rVV10 predicts that CV2 [P-3m1] has a volume of 11 Å³ per atom. In the lab, CV2 (Pbcn) shows a volume of 10.99 Å³/atom (diffraction). HSE06 gives Ir4GeSi [P4/mmm] a density of states within about 0.2 eV of the Fermi level of 0.557 states/eV per atom. PBEsol gives RbScO2 [P63/mmc] (at 1.5 gigapascals) a volume of 14 Å³ per atom. Measurements on RbScO2 (P63/mmc) at ambient pressure find a volume of 14.63 Å³/atom (diffraction). PBEsol gives Co3IrGeSi3 [R3] (remark: without LO-TO splitting) a highest zone-center phonon of 406 cm⁻¹.